Computed values

At the DFT-LDA level, hexagonal CaAuSb (space group P6_3mc, no. 186) (compare: elements) shows a volume in LDA of 22.85 Å³ per atom and a formation energy in LDA of -0.887 eV per atom. In experiments on CaAuSb (P63/mmc), the volume is 23.85 Å³/atom (diffraction). At the DFT-LDA level, SrZn12 (space group Fm-3c) (compare: mixture) shows a volume in LDA of 15.30 Å³ per atom and a formation energy in LDA of -0.205 eV per atom. At the DFT-LDA level, tetragonal NiPd3Be4 (space group P4/mmm, no. 123) (compare: mixture) shows a volume in LDA of 10.10 Å³ per atom and a formation energy in LDA of -0.592 eV per atom. At the DFT-LDA level, orthorhombic NbPS (space group Immm, no. 71) (compare: mixture) shows a volume in LDA of 15.53 Å³ per atom and a formation energy in LDA of -0.986 eV per atom. In experiments on it, the volume is 16.08 Å³/atom (diffraction).